DFT results

Compound; Symmetry; Case; Theory; Remark; Result; experimental value
In8AlGa3P12; P1; -; DFT-PBEsol; -; "density ρ 4.486 g/cm³; average distance from each atom to its closest neighbor 2.436 Å; a 8.096 Å; cell parameter along the b axis 8.113 Å; lattice parameter c 10.71 Å; average distance d_avg from Ga to the 4 nearest atoms 2.389 Å"; -
GeSe2; I-42d; (110) surface plane, 10.7 Å film; DFT (LDA); -; valence band maximum below the vacuum level 6.1 eV; -
NbNBr; P3m1; 2D form, 3 layers; PBE+D3(BJ); doubtful; work function Φ 4.7 eV; -
Ta2NbC3; P-3m1; neutral carbon vacancy (V_{C}) (next to 6 Ta), 24-atom cell, from the pure elements; DFT-PBE; doubtful: it includes the strain energy of another functional's geometry; E_f 0.8 eV; -
HgCdSTe; P3m1; (11-20) surface plane, 8.7 Å film; DFT (r2SCAN); -; "average distance from each atom to its closest neighbor 2.573 Å; film thickness measured between the outermost atomic centers 7.543 Å; shortest interatomic distance d_min 2.477 Å"; -
Cs2AgSbCl6; I4/mmm; Br substituting for Cl, 1 in 18; DFT-PBEsol; -; energy of substitution 0.2 eV; -
Ta5NbN6; Pm; neutral Nb-on-Ta antisite (site 3 of 5), 24-atom cell, from the pure elements; SevenNet-0 (machine-learned potential); -; E_f 0.1 eV; -
Cd4Hg2SSe5; Cm; neutral sulfur interstitial (S_{i}), 36-atom cell, from the pure elements; PET-MAD-S 1.6+D3(BJ) (machine-learned potential); -; E_f 1.1 eV; -
K2O; P-3; (0001) surface plane, 13.6 Å film; DFT-PBE; -; γ_surf 0.0 J m⁻²; -
TeO2; P4_32_12; (001) surface plane, 11.2 Å film; hybrid DFT (HSE06); -; computed direct band gap 4.208 eV; bulk TeO2 (alpha-TeO2 (paratellurite), P41212): smallest direct gap 3.79 eV (powder, diffuse reflectance spectroscopy)
LiF; Fm-3m; neutral fluorine vacancy (V_{F}), 32-atom cell; DFT (r2SCAN); -; "cell spin magnetic moment 1 μ_B; highest spin magnetic moment among all atomic sites 0.010 μ_B"; -
1T-HfS2; -; -; PBE0@PBE; -; computed direct band gap 3.458 eV; -